First-principles data

beta-Li3PO4 [Pmn21] | r2SCAN meta-GGA | V/N: 10 Å³/atom; vs experiment: volume = 9.72 Å³/atom (diffraction)
hexagonal BaTiO3 [P6_3/mmc] | r2SCAN meta-GGA | V/N: 13 Å³/atom; vs experiment: volume = 13.21 Å³/atom (296 K, diffraction)
NaMn(SeO4)2 [C2/m] | r2SCAN meta-GGA | V/N: 13 Å³/atom
LiN3·H2O [P63/mcm] | r2SCAN meta-GGA | V/N: 10 Å³/atom; vs experiment: volume = 9.86 Å³/atom (diffraction)
K3Gd(BH4)6 [P21/c] | r2SCAN meta-GGA | V/N: 11 Å³/atom
Rb2PbCr2O8 [R-3m] | r2SCAN meta-GGA | V/N: 16 Å³/atom
Mg2Mn3O8 [C2/m] | r2SCAN+U | V/N: 10 Å³/atom
Sr5Mn5O13 [P4/m] | r2SCAN+U | V/N: 12 Å³/atom; vs experiment: volume = 12.29 Å³/atom (293 K, diffraction)
NdBi2O4I [P4/mmm] | r2SCAN meta-GGA | V/N: 19 Å³/atom; vs experiment: volume = 18.84 Å³/atom (diffraction)
Ba2CeSbO6 [C2/m] | r2SCAN+U | V/N: 16 Å³/atom
In2S3 [Cm] | r2SCAN+rVV10 | V/N: 23 Å³/atom; vs experiment: In2S3 (R-3c): volume = 21.83 Å³/atom (diffraction)
Mn2As [Pm] | r2SCAN meta-GGA | V/N: 15 Å³/atom; vs experiment: Mn2As (P4/nmm): volume = 14.86 Å³/atom (diffraction)